Formula	Symmetry	Case	Theory	Result	measured
WSeS	R3m	-	r2SCAN+rVV10	cell volume per atom 19 A^3/atom	-
monoclinic CaO$_2$	C2/c	gap: G0W0	G₀W₀@r2SCAN	computed minimum direct G0W0 band gap without excitonic effects 6.60 eV	-
tetragonal Lu$_2$Mo$_2$O$_7$	I4$_1$/a	element: Lu	harmonic phonons (r2SCAN+U, with PBEsol+U's Born charges)	lowest ω$_{opt}$(Γ) (r2SCAN+U, < 0 if imaginary) 28 cm⁻¹; ω$_{max}$(Γ) (r2SCAN+U, no LO-TO splitting) 760 cm⁻¹; lowest vibrational frequency among modes that double the unit cell (r2SCAN with Hubbard U, negative for an unstable mode) 29 cm⁻¹; imaginary soft-mode frequency from r2SCAN with a Hubbard U correction (most negative value, 0 if none) 0 cm⁻¹; highest r2SCAN+U phonon frequency 772 cm⁻¹; r²SCAN+U mean phonon frequency ⟨ω⟩ 335 cm⁻¹	-
ZnFe2O4	Fd-3m	temperature: 300	Boltzmann equation in PET-OMat, on a structure that the potential relaxed and DFT didn't	average phonon thermal conductivity at 300 K from Boltzmann transport with an ML potential 18.18 W/mK; phonon thermal conductivity in the direction of highest conductivity at 300 K from Boltzmann transport calculations with an ML potential 18.18 W/mK; smallest principal value of the MLIP-based BTE lattice thermal conductivity tensor at 300 K 18.18 W/mK; κ$_L$ anisotropy (max/min) at 300 K from the phonon BTE with an ML potential 1.00; isotropic average of κ$_l$ at 300 K in the absence of isotopic disorder (MLFF-based Boltzmann transport calculation) 18.44 W/mK; average phonon linewidth-to-frequency ratio at 300 K from the Boltzmann transport equation with a machine-learned interatomic potential 1.63 %	thermal conductivity = 0.04 W/(cm K), or 4 W/(m K) (ceramic, 300 K, sintered at 1300 C, longitudinal heat flow)
Sr3SnO4	I-43m	-	DFT (r2SCAN)	mass per unit volume 5.36 g/cc; energy above the lowest-energy combination of other phases 55 meV/atom; cohesive energy (E$_{coh}$) 5.07 eV/atom	-
orthorhombic Ca$_6$FeN$_5$	Pnma	-	hybrid DFT (HSE06)	computed energy band gap 1.4 eV	-
hexagonal CsCu$_3$Se$_3$	P6$_3$/mcm	-	r2SCAN+rVV10	width of the transparency window above the lowest plasmon 1.32 eV; width of the hyperbolic energy window 1.23 eV; metric chroma (C*) 56; L* 57; a* (+ red, − green) 8; b* value 56	-
monoclinic Fe$_5$O$_8$	Cc	-	r2SCAN+U	cell volume per atom 11 A^3/atom	-
cubic In$_4$AsP$_3$	P$\bar{4}$3m	-	r2SCAN+rVV10	BTE-calculated LTC along the a axis at 300 K using r2SCAN 41.22 W/mK; lattice thermal conductivity along the b axis at 300 K (BTE, r2SCAN) 41.22 W/mK; c-axis lattice thermal conductivity at 300 K from the Boltzmann transport equation with r2SCAN 41.22 W/mK; phonon mean-free-path at a normalised accumulated thermal conductivity of 0.5 at 300 K (Peierls–Boltzmann equation, r²SCAN) 763.8 nm; directionally averaged lattice thermal conductivity κ$_l$ at 300 K for a monoisotopic composition (Peierls–Boltzmann equation, r2SCAN) 41.38 W/mK; fractional four-phonon contribution to the inverse lifetime of heat-carrying phonons at 300 K from Boltzmann transport theory at the r2SCAN level 29.5 %	-
monoclinic LuMgScHfO$_6$	P2$_1$	-	DFT (r2SCAN)	net magnetization 0.0 Bohr magnetons per atom	-
rhombohedral CrZr$_6$I$_{12}$	R$\bar{3}$	-	hybrid DFT (HSE06)	computed direct band gap 1.66 eV	-
tetragonal Li$_{13}$Cr$_3$Mn$_2$Si$_{10}$HF$_{10}$	P4mm	-	DFT (r2SCAN)	cell volume per atom 10 A^3/atom	-
Ge5Si7As2	P3m1	-	r2SCAN+D4	cell volume per atom 22 A^3/atom	-
tetragonal PdCu$_3$	I4/mmm	-	DFT (r2SCAN)	bulk modulus K 169 GPa	-
orthorhombic Li$_5$Sr$_2$Mg$_2$O$_2$F$_9$	Cmcm	-	DFT (r2SCAN)	mass per unit volume 3.54 g/cc; energy above the lowest-energy combination of other phases 36 meV/atom; cohesive energy (E$_{coh}$) 4.84 eV/atom	-
tetragonal Be$_2$SiO$_4$	I$\bar{4}$	-	DFT (r2SCAN)	cell volume per atom 9 A^3/atom	Be2SiO4 (R-3): volume = 8.75 Å³/atom (298 K, diffraction)